Calculated properties

BaSr2Pd (Cmcm, No. 63), Hf-for-Sr substitution (Hf_Sr), 1/12 substitution by r2SCAN+SOC (remark: doubtful: it includes the strain energy of another functional's geometry) => substitutional energy 1.4 eV
CaCu6Al6 (C2/m, No. 12), neutral vacancy on the Al sublattice (V_Al) (site 2 of 3), 26-atom host supercell, chemical potentials taken from the elemental phases by r²SCAN => E_form 1.9 eV
SrYAgSTe2 (Cmcm) by LDA => computed widest DOS gap near the Fermi level E_F 0.840 eV, computed energy of the lowest unoccupied state relative to the highest occupied state 0.840 eV
orthorhombic potassium niobate, Sn-for-Nb substitution (Sn_Nb), 1/8 substitution by LDA (remark: doubtful) => total magnetic moment per cell 0.030 μB, maximum site-projected spin moment 0.002 μB
Zr5Ag (P4/mmm), neutral H interstitial, 24-atom cell by mBEEF => near-Fermi-level density of states (DOS, window half-width ≈ 0.4 eV) 1.015 states/eV per atom
aluminum selenide (P3m1, No. 156), two-dimensional (2D) nanosheet, 1L by sX-LDA => computed band gap 1.9 eV [experiment: bulk Al2Se3 (α): band gap 3.1 eV]
Mg6Ir (Cmcm, No. 63) by HISS => near-Fermi-level density of states (DOS, window half-width ≈ 0.4 eV) 0.365 states/eV per atom
TaFeAs (P-62m) by HSE06 (remark: doubtful: the cell isn't fully relaxed) => near-Fermi-level density of states (DOS, window half-width ≈ 0.4 eV) 0.447 states/eV per atom, spin polarization near the Fermi level -11.65 %, maximum site-projected spin moment 2.880 μB
Sc2PAs (P4/mmm, No. 123), Sb-for-As substitution (Sb_As), 1/8 substitution by r2SCAN+rVV10 => substitutional energy 1.5 eV
CaV2O5 (Pmmn, No. 59), Ta-for-vanadium substitution (Ta_V), 1/8 substitution by DSH (remark: doubtful: the moment doesn't fit the electron count, so bands are partly filled on this k-mesh) => computed widest DOS gap near the Fermi level E_F 3.362 eV, computed energy of the lowest unoccupied state relative to the highest occupied state 0.000 eV, total magnetic moment per cell 1 μB, maximum site-projected spin moment 1.081 μB
yttrium scandium aluminum garnet (Ia-3d, No. 230), neutral Sc antisite on the Y site (Sc_Y), 80-atom host supercell, chemical potentials taken from the elemental phases by LDA (remark: doubtful: it includes the strain energy of another functional's geometry) => E_form 1.2 eV
BaLa2ZnO5 (I4/mcm, No. 140), Sr-for-Ba substitution (Sr_Ba), 1/4 substitution by LDA => computed widest DOS gap near the Fermi level E_F 3.105 eV, computed energy of the lowest unoccupied state relative to the highest occupied state 3.105 eV [experiment: BaLa2ZnO5 (I4/mcm): optical gap 4.7 eV (roughly, from a Tauc plot for an indirect gap, at an unstated temperature, by diffuse reflectance, on a powder)]
CsCl-type nickel monoaluminide, Hf-for-Ni substitution (Hf_Ni), 1/16 substitution by HSE06 => substitutional energy 3.2 eV
KScO2 (P6_3/mmc, No. 194), S-for-O substitution (S_O), 1/16 substitution by HSE06 => computed widest DOS gap near the Fermi level E_F 4.604 eV, computed energy of the lowest unoccupied state relative to the highest occupied state 4.604 eV
Y3CTe (Cmcm, No. 63) by LDA => near-Fermi-level density of states (DOS, window half-width ≈ 0.2 eV) 0.803 states/eV per atom
HfTi2CrC4 (P-1, No. 2) by PBEsol => a 3.068 Å, b-axis lattice constant 5.266 Å, c-axis length 5.285 Å
SrGa2B2O7 (R32, No. 155), Ge-for-Ga substitution (Ge_Ga), doped with 12.5% germanium by HSE06 => computed widest DOS gap near the Fermi level E_F 3.871 eV, computed energy of the lowest unoccupied state relative to the highest occupied state 1.159 eV, total magnetic moment per cell 1 μB, maximum site-projected spin moment 0.284 μB
Zr2TiGa2 (P4/mbm, No. 127), (101) surface, thickness t = 8.3 Å by PBEsol => γ_surf 2.2 J m⁻²
InAl3N4 (Amm2, No. 38), neutral vacancy on the Al sublattice (V_Al) (site 1 of 2), supercell of 32 atoms by HLE17 => total magnetic moment per cell 3.003 μB, maximum site-projected spin moment 0.600 μB
La2Cu2O5 (Pbam, No. 55), Mo-for-La substitution (Mo_La), 1/8 substitution by HSE06 => near-Fermi-level density of states (DOS, window half-width ≈ 0.4 eV) 0.163 states/eV per atom
TiNb7 (I4/mmm, No. 139), Cr-for-Nb substitution (Cr_Nb) (site 2 of 3), 1/28 substitution by HSE06 => near-Fermi-level density of states (DOS, window half-width ≈ 0.4 eV) 1.201 states/eV per atom
LaCrP2O8 (P-3), neutral Cr-on-P antisite, 36-atom cell, from the pure elements by r2SCAN+rVV10 (remark: doubtful: the run may have ended in a false, metastable or unconverged electronic or spin state) => E_form 3.0 eV
LaFe2C2 (Fddd, No. 70), (010) surface, thickness t = 8.5 Å by optB88-vdW => computed band gap 0.0 eV
VPt4 (I4/m, No. 87) by PBEsol => C33 390.6 GPa, C44 144.5 GPa, polycrystalline Poisson's ratio ν (Hill average) 0.326, longitudinal wave velocity of the polycrystalline aggregate 4.761 km/s, polycrystalline shear wave velocity 2.421 km/s, θ_D from elastic constants 331.0 K
CsRbPdS2 (Imm2, No. 44), (100) surface, thickness t = 11.0 Å by rVV10 => IP 2.7 eV
Mn3Pt (Pm-3m, No. 221), Ru-for-Mn substitution (Ru_Mn), doped with 16.7% ruthenium by PBEsol (remark: doubtful: the cells may be in different spin or electronic states, so their differences needn't come from the stated change) => total magnetic moment per cell 3.562 μB
WSTe (Pmma, No. 51) by PET-OMAD-S+D3(BJ) (machine-learned potential) => volume 20 Å³/atom
WMoIrAg (Pmm2, No. 25) by PBEsol => formation energy 0.1 eV atom⁻¹
MgCd5Hg2Te8 (Pm, No. 6), neutral vacancy on the Te sublattice (V_Te) (site 1 of 8), 32-atom host supercell, chemical potentials taken from the elemental phases by PBEsol => E_form 0.6 eV
SrSbO2Cl (P2_1/m, No. 11) by PBEsol => computed minimum vertical band gap 3.673 eV
In3PAs2 (Imm2, No. 44), (100) surface, thickness t = 8.5 Å by LDA => IP 5.1 eV
Ta2W2S3Se5 (P3m1, No. 156), neutral Se antisite on the S site (Se_S) (site 2 of 3), supercell of 36 atoms by HSE06 => near-Fermi-level density of states (DOS, window half-width ≈ 0.4 eV) 0.281 states/eV per atom